First-principles data

[r²SCAN] NbV2Sn (Ama2): volumetric mass density = 7.965 g/cm^3, average nearest-neighbour interatomic distance = 2.591 Å, length of lattice vector a = 5.090 Å, lattice constant b = 6.961 Å, lattice parameter c = 7.378 Å, mean distance between the tin site and the 12 closest atoms = 2.844 Å
[TASK] Sc2In2Al3Sb7 (Cm): DOS within ~0.4 eV of EF = 0.358 states/eV per atom
[GGA-PBEsol] LaNd2SnO (P4/mmm), +1% biaxial strain in the (001) plane (remark: doubtful: the cells may be in different spin or electronic states, so their differences needn't come from the stated change): DOS within ~0.2 eV of EF = 3.401 states/eV per atom, spin polarization ratio near the Fermi energy = 87.78 %, largest atomic spin magnetic moment = 3.287 μ_B, E_strained − E_unstrained = 2.208 meV/atom
[r2SCAN+SOC] RbCrTeO6 (P312), at 5 GPa: largest atomic spin magnetic moment = 1.134 μ_B, maximum absolute m_orb over all atomic sites = 0.005 μ_B
[r2SCAN+D3(BJ)] ZrO5 (Cmcm) (remark: doubtful): ΔHf = -1.12 eV/atom
[MACE-MPA-0 (machine-learned potential)] B₄CrW₃ (Imm2, no. 44), [100] axis strained uniaxially by -0.75%: volume = 9.9 Å³/atom
[r²SCAN] AlHfMgO₆Sc (R3, no. 146), fixed MgAlGaHfO₆ cell: compression modulus = 244 GPa
[r²SCAN] As₂AuSrZn (I4̄m2, no. 119): ΔHf = -0.59 eV/atom
[rev-vdW-DF2] 6R-tantalum disulphide, (0001) in-plane biaxial strain of -1.5%: volume = 18.5 Å³/atom [experimental value: unstrained TaS2 (Fmm2): volume 35.06 Å³/atom (diffraction)]
[GGA-PBEsol] Ag₂Cl₃Li (Cmcm, no. 63) (remark: doubtful: it relaxed to a cell whose proportions differ from the given one's by over 8%): harmonic mean of the directional hole effective masses = 0.645 m₀, Hill shear modulus = 7.94 GPa, aggregate Young's modulus Y (VRH) = 22.57 GPa, max. Γ phonon freq. (computed cell) = 255.9 1/cm, median photon energy of the optical transitions = 7.541 eV, ΔE relative to the I4/mmm configuration = -3.766 meV/atom
[HSE03] PtCoNi2Si8 (R-3m), at 6 GPa: DOS within ~0.4 eV of EF = 0.147 states/eV per atom
[r²SCAN] AlLu₃Ru₂ (P4/mmm, no. 123), (001) in-plane biaxial strain of -2.4%: perpendicular strain ε⊥ along the (001) normal = 2.871 %
[SevenNet-l3i5 (machine-learned potential)] NbRuCo (P63/mmc): ΔHf = -0.18 eV/atom
[HSE] BaGd₂Se₃ (C2/m, no. 12), (100) in-plane biaxial strain of +0.8%: volume = 27.9 Å³/atom
[PET-OMAD-S (machine-learned potential)] Ag₂AuNi (P4/mmm, no. 123): volume = 15.1 Å³/atom
[HSE] CdNi₈ (I4/mmm, no. 139): ΔHf = -0.02 eV/atom